{"compound": "InGaSb2", "space_group": "P3m1", "method": "PET-OMAD-S (machine-learned potential)", "remark": "without LO-TO splitting", "highest Γ-point phonon frequency [1/cm]": 202}
{"compound": "SnSrTi2O6", "space_group": "Fm-3m, #225", "method": "SevenNet-0 (machine-learned potential)", "remark": "without LO-TO splitting", "highest Γ-point phonon frequency [1/cm]": 789}
{"compound": "CuGaSeTe", "space_group": "I212121", "system": "+2% biaxial strain in the (001) plane", "method": "PET-MAD-S 1.6 (machine-learned potential)", "remark": "without LO-TO splitting", "highest Γ-point phonon frequency [1/cm]": 216}
{"compound": "K2LiLuCl6", "space_group": "R-3m, #166", "method": "WC", "remark": "without LO-TO splitting", "highest Γ-point phonon frequency [1/cm]": 378}
{"compound": "Al4GeO8", "space_group": "C2/m, #12", "method": "MACE-MPA-0 (machine-learned potential)", "remark": "without LO-TO splitting", "highest Γ-point phonon frequency [1/cm]": 835}
{"compound": "YAlN2", "space_group": "R-3m, #166", "method": "DFT-LDA", "remark": "without LO-TO splitting", "highest Γ-point phonon frequency [1/cm]": 634}
{"compound": "elpasolite cesium sodium yttrium fluoride", "expt.": "highest zone-centre phonon 468 cm⁻¹", "method": "PET-MAD-S 1.6 (machine-learned potential)", "remark": "without LO-TO splitting", "highest Γ-point phonon frequency [1/cm]": 464}
{"compound": "wurtzite mercury telluride", "expt.": "HgTe (zinc blende, F-43m): highest zone-centre phonon 116 cm⁻¹ (film, 1.5 K, resonant Raman scattering)", "method": "GGA-PBE", "remark": "without LO-TO splitting", "highest Γ-point phonon frequency [1/cm]": 124}
{"compound": "B2 AlRu", "system": "-3% [111] uniaxial strain", "method": "r²SCAN", "remark": "without LO-TO splitting", "highest Γ-point phonon frequency [1/cm]": 372}
{"compound": "CeMg", "space_group": "Pm-3m, #221", "method": "GGA-PBEsol", "remark": "without LO-TO splitting", "highest Γ-point phonon frequency [1/cm]": 227}
{"compound": "Fe8Co5Ni3", "space_group": "P2/m, #10", "method": "MACE-MPA-0 (machine-learned potential)", "remark": "doubtful: it relaxed to a cell whose proportions differ from the given one's by over 8%; without LO-TO splitting", "highest Γ-point phonon frequency [1/cm]": 252}
{"compound": "Hf3Ge3N8", "space_group": "P-6, #174", "method": "PET-OMAD-S+D3(BJ) (machine-learned potential)", "remark": "without LO-TO splitting", "highest Γ-point phonon frequency [1/cm]": 879}
{"compound": "Sc3C2I", "space_group": "P-3m1, #164", "method": "SevenNet-0 (machine-learned potential)", "remark": "without LO-TO splitting", "highest Γ-point phonon frequency [1/cm]": 504}
{"compound": "Pb7S4Se3", "space_group": "R-3m, #166", "method": "SevenNet-0 (machine-learned potential)", "remark": "without LO-TO splitting", "highest Γ-point phonon frequency [1/cm]": 219}
{"compound": "hafnium nitride iodide", "system": "2D slab, biaxially strained in plane by -1%", "method": "PET-OMat-S+D3(BJ) (machine-learned potential)", "remark": "without LO-TO splitting", "highest Γ-point phonon frequency [1/cm]": 631}
{"compound": "W3HfS8", "space_group": "P-6m2", "method": "GFN1-xTB (tight binding)", "remark": "without LO-TO splitting", "highest Γ-point phonon frequency [1/cm]": 425}
{"compound": "CsPbBr2I", "space_group": "P4/mmm, #123", "system": "under biaxial strain of -0.8% in the (100) plane", "method": "PBE+D3", "remark": "without LO-TO splitting", "highest Γ-point phonon frequency [1/cm]": 94}
{"compound": "indium monoselenide", "system": "2D slab", "method": "PBE+D4", "remark": "without LO-TO splitting", "highest Γ-point phonon frequency [1/cm]": 225}
{"compound": "Ge2Si", "space_group": "Imm2", "system": "at 8 GPa", "method": "r²SCAN", "remark": "without LO-TO splitting", "highest Γ-point phonon frequency [1/cm]": 452}
{"compound": "CSi3O8", "space_group": "C2/m", "method": "GGA-PBEsol", "remark": "without LO-TO splitting", "highest Γ-point phonon frequency [1/cm]": 982}
{"compound": "PdAg3", "space_group": "I4/mmm, #139", "system": "+3% [001] uniaxial strain", "method": "EAM (force field)", "remark": "without LO-TO splitting", "highest Γ-point phonon frequency [1/cm]": 179}
{"compound": "Cs2LiLuCl6", "space_group": "Fm-3m, #225", "method": "GGA-PBE", "remark": "without LO-TO splitting", "highest Γ-point phonon frequency [1/cm]": 269}
{"compound": "InScZnO4", "space_group": "R3m, #160", "method": "DFT-LDA", "remark": "without LO-TO splitting", "highest Γ-point phonon frequency [1/cm]": 654}
{"compound": "YAl2N3", "space_group": "P-3m1, #164", "method": "GGA-PBE", "remark": "without LO-TO splitting", "highest Γ-point phonon frequency [1/cm]": 699}